Within DFT (PBE), LaPt in Cmcm is found to have a volume of 25.6 Å³/atom. K₂FeGe₃Se₈ in P2₁ was studied in revPBE (remark: it relaxed far from the starting structure), where its volume equals 34.3 Å³/atom. As measured, it has a volume of 28.22 Å³/atom (153 K, diffraction).